Simulation summary

When Mg0.5Zn0.5O (alloy, P63mc) is measured, the band gap is 4.5 eV (film). ordered Mg0.5Zn0.5O [P3m1, trigonal] was studied in AM05, where its theoretical bandgap energy equals 1.48 eV.
Within PBE, RuCr3As4 [P2/m, monoclinic] is found to have a theoretical bandgap energy of 0.00 eV.
Within HSE06@PBE, ordered Sn0.5Ge0.5O2 [Cmmm, orthorhombic] (under 7.5 GPa pressure) is found to have a theoretical bandgap energy of 3.21 eV.
ordered Hf0.5Zr0.5O2 [Cmmm, orthorhombic] was studied in HSE06@PBE, where its theoretical bandgap energy equals 5.71 eV.
As measured, unstrained WO3 (phase not stated) has a band gap of 2.7 eV (indirect, approximate). Within PBEsol, cubic WO3 (uniaxially strained by -1% along [001]) is found to have a theoretical bandgap energy of 0.52 eV.
Within PBE0@PBE, AlGa3In2P6 [Cm, monoclinic] (uniaxially strained by -3% along [010]) is found to have a theoretical bandgap energy of 2.57 eV.
Pb2ZrTiO6 [P4mm] was studied in PBE0, where its theoretical bandgap energy equals 3.67 eV.
Within PW91, a freestanding sheet of Ge2SbAlS5 (biaxially strained in plane by +0.8%) is found to have a theoretical bandgap energy of 0.76 eV.
Within HSE06, Hg2NBr [R3m, rhombohedral] is found to have a theoretical bandgap energy of 0.00 eV.
AuInSn [Amm2] (+2% uniaxial strain along [001], other dimensions held) was studied in PBEsol, where its theoretical bandgap energy equals 0.00 eV.
As measured, unstrained RuSi (P213) has a band gap of 0.26 eV (electrical transport). FeSi-type RuSi [P213, cubic] ((110) in-plane biaxial strain of +1.5%, no out-of-plane cell relaxation) was studied in PBE, where its theoretical bandgap energy equals 0.17 eV.
Experimentally, unstrained NiSi (Pnma) has a band gap of 0 eV (a metal, no gap). epsilon-FeSi-type NiSi (uniaxially strained by +1% along [001]) was studied in PBEsol, where its theoretical bandgap energy equals 0.00 eV.
Within r2SCAN, Ni2CoFe3 [Pmmm, orthorhombic] is found to have a theoretical bandgap energy of 0.00 eV.
Within HSEsol, fluorite-type SrF2 (biaxially strained by -0.5% in the (110) plane) is found to have a theoretical bandgap energy of 9.01 eV.
Within rSCAN, ordered MoS0.5Se1.5 [P3m1, trigonal] (biaxially strained by +1% in the (0001) plane) is found to have a theoretical bandgap energy of 0.62 eV.
In4Ga3PAs6 [R3m] was studied in PBEsol, where its theoretical bandgap energy equals 0.00 eV.
In experiments on unstrained Cu0.9Ni0.1 (alloy), the band gap is 0 eV (metallic, no gap). Within PBEsol, Cu9Ni [P-6m2, hexagonal] (+2% axial strain along [11-20] at fixed cross-section) is found to have a theoretical bandgap energy of 0.00 eV.
A sheet of BiSbTe3 was studied in PBE+D3, where its theoretical bandgap energy equals 0.77 eV.
Within PBE, ordered Sr0.5Ca0.5ZrO3 [P4/mmm, tetragonal] is found to have a theoretical bandgap energy of 3.36 eV.
In the lab, unstrained Si3N4 (amorphous) shows a band gap of 5.0 eV (298 K). Within LDA, β-Si3N4 (biaxially strained by -1.2% in the (0001) plane) is found to have a theoretical bandgap energy of 3.98 eV.
Within HSE06@PBE, NbKO2S [P4mm, tetragonal] is found to have a theoretical bandgap energy of 3.08 eV.
ordered Ba0.5Sr0.5HfO3 [P4/mmm, tetragonal] was studied in PBE0@PBE, where its theoretical bandgap energy equals 6.16 eV.
RbHgF3 [Pm-3m] was studied in GW (G0W0 from LDA), where its theoretical bandgap energy equals 2.55 eV.
ordered LaTa0.5Nb0.5O4 [P2, monoclinic] (lattice fixed to that of Lu2TaNbO8) was studied in HSE06, where its theoretical bandgap energy equals 5.20 eV.